{"compound": "B20 cobalt monosilicide", "method": "RPBE", "mean atomic volume [Å3/atom]": 11.2}
{"compound": "iron selenide", "space_group": "Cmme, orthorhombic", "method": "rev-vdW-DF2", "lattice parameter along the a axis [Å]": 5.086, "cell parameter along the b axis [Å]": 5.180, "unit cell dimension c [Å]": 5.570, "calculated density [g/cm3]": 6.103, "mean nearest-neighbour (NN) spacing [Å]": 2.331, "smallest first-neighbour distance of iron [Å]": 2.331, "expt.": "a = 5.309, b = 5.331, c = 5.487 Å (50 K, neutron powder diffraction, on the paper's own axes); FeSe (P4/nmm): density = 6.7 g/cm³ (300 K)"}